Simulation summary

At the HISS level, NiCuBi2 (P-3m1) shows a volume of 20.1 Å³/atom.

At the r²SCAN level, Rb2TeO3 (P321, #150) (+0.75% (0001) biaxial strain) shows a volume of 23.2 Å³/atom. In experiments on unstrained Rb2TeO3 (C2/m), the volume is 22.73 Å³/atom (diffraction).

At the r²SCAN level, CsKNaSb (P-3m1, #164) shows a volume of 41.8 Å³/atom.

According to HSE, WVN (P3m1, #156) has a volume of 11.2 Å³/atom.